In₃GaSe₄ (space group Cm), Ge substituting for In (site 3 of 3), substituted fraction x = 1/12 by r2SCAN+rVV10 (remark: doubtful: it includes the strain energy of another functional's geometry) → substitution energy E_sub 1.61 eV
Hf2ZnN (space group R-3m), (11-20) surface, 9.6 Å film by MACE-MPA-0 (machine-learned potential) → specific surface energy 1.75 J/m2
InGa3N2Sb2 (space group R3m) by PET-MAD-S 1.6 (machine-learned potential) → lowest zone-center optical phonon frequency (negative if imaginary) 31.94 1/cm
Au₄In₃Sn₃Sb₂ (space group Cm), neutral Sb vacancy (site 2 of 2), calculated in a cell of 36 atoms by HSEsol → average DOS within approximately ±0.4 eV of the Fermi level 0.339 states/eV per atom
Cd₄HgZnSe₆ (space group P3m1), neutral Cd-on-Hg antisite, pure-element reservoirs, 48-atom supercell by optB88-vdW (remark: doubtful: it includes the strain energy of another functional's geometry) → E_form -0.99 eV
double perovskite Ba₂YSbO₆, Mo substituting for Sb, substituted fraction x = 1/4 by HSE06 (remark: doubtful: it includes the strain energy of another functional's geometry) → substitution energy E_sub -1.05 eV
TaW₃Se₆Te₂ (space group Pmm2) by rVV10 → compression modulus 47 GPa
Cd2STe (space group Pm), Ag substituting for Cd (site 4 of 6), 1 in 12 by PBEsol (remark: doubtful: the moment doesn't fit the electron count, so bands are partly filled on this k-mesh) → theoretical HOMO-LUMO gap 0.000 eV
alpha-Ga2O3 (space group R-3c), (0001) surface, 9.0 Å film by r2SCAN → average distance from each atom to its closest neighbor 1.878 Å, geometric slab thickness excluding atomic radii 6.952 Å, closest atom–atom distance 1.779 Å
Sc₂Zr₂O₇(010) slab (space group C2/m), d_slab = 13.3 Å by HSE12 → ionization potential 8.11 eV
AgIn5Se8 (space group P-42m) by HSE06 → theoretical electronic band gap 0.98 eV; vs experiment: band gap = 1.1 eV (polycrystal, UV-vis absorption edge)
SrGa4O7 (space group C2/c), Zn substituting for Ga (site 1 of 2), 1 in 8 by PBEsol → M_tot per cell 1 Bohr magnetons, maximum site-projected spin moment 0.314 Bohr magnetons
La₈Ag₂Al(110) slab (space group C2/m), d_slab = 14.8 Å by PBEsol → specific surface energy 0.96 J/m2
RbLi₂SbBr₆ (space group R3̄) by HSE06 (remark: doubtful: it includes the strain energy of another functional's geometry) → enthalpy of formation -1.37 eV atom⁻¹
Ca₃Pd₂Sn₃ (space group C2/m) by r2SCAN → average DOS within approximately ±0.2 eV of the Fermi level 0.398 states/eV per atom, GH 26.37 GPa, Hill-averaged Young's modulus 67.47 GPa, Poisson's ratio (Voigt–Reuss–Hill average) 0.279, longitudinal sound speed in the polycrystalline material 3.878 km/s, polycrystalline shear wave velocity 2.146 km/s
HfPtAl (space group P31m), neutral Pt-on-Al antisite, calculated in a cell of 27 atoms by PBEsol → average DOS within approximately ±0.4 eV of the Fermi level 0.456 states/eV per atom
1T-TiS2 (space group P-3m1), Ge substituting for Ti, 1 in 9 by PBEsol+DMFT → largest lasting magnetic moment of any d shell in the paramagnetic regime 0.010 Bohr magnetons, largest instantaneous d-shell moment m_inst 1.445 Bohr magnetons
rubidium hexafluorogermanate (space group P6₃mc), neutral Ge vacancy, pure-element reservoirs, 36-atom supercell by HSE06 (remark: doubtful: it includes the strain energy of another functional's geometry) → E_form 15.79 eV
BaCuAgO₂ (space group C2/c) by SevenNet-0 (machine-learned potential) → GH 22.33 GPa, Hill-averaged Young's modulus 59.59 GPa, highest zone-center phonon frequency of the computed cell 562.0 1/cm, mixing enthalpy with respect to I41/amd BaAg₂O₂ and I41/amd BaCu₂O₂ -1.723 meV atom⁻¹, Poisson's ratio (Voigt–Reuss–Hill average) 0.334, longitudinal sound speed in the polycrystalline material 3.813 km/s
PtCu₈ (space group I4/mmm) by mBEEF → average DOS within approximately ±0.2 eV of the Fermi level 0.287 states/eV per atom
Y2CuGa (space group Fm-3m), (110) surface, 7.4 Å film by r2SCAN → work function Φ 3.68 eV
Ti₂TaRu₃(100) slab (space group Cmmm), d_slab = 8.7 Å by vdW-DF3-opt1 → average DOS within approximately ±0.2 eV of the Fermi level 0.741 states/eV per atom
W₂MoSe₄Te₂ (space group Cm) by HSE06+D3 → V/N 21.8 Å3/atom
Fe₁₁Si₅ (space group Pm3̄m), In substituting for Si (site 3 of 3), substituted fraction x = 1/10 by PBEsol → cell parameter a 5.549 Å, average nearest-neighbor distance at the 8-coordinate dopant site 2.507 Å, relative change in volume per atom 2.564 %